Simulation summary

When orthorhombic intermetallic NbNiIrPt (Pmmm, orthorhombic) is calculated with HISS, the lowest q = 0 optical phonon frequency ν_opt (minus sign if imaginary) is 84.89 cm-1.

When tetragonal intermetallic Sc3HgGa2 (P4/mmm, tetragonal) is calculated with PET-OMAD-S (machine-learned potential) (remark: without LO-TO splitting), the highest Γ-point phonon frequency is 219 cm-1.

When trigonal ordered Cd0.5Hg0.5BeTe2 (P3m1, trigonal) is calculated with PET-MAD-S 1.6 (machine-learned potential), the formation energy is -0.3 eV per atom.

When wurtzite BP (P63mc) (+0.75% biaxial strain in the (11-20) plane) is calculated with HSE06, the volume is 12 Å^3/atom. As measured, unstrained BP (F-43m) has a volume of 11.68 Å³/atom (diffraction).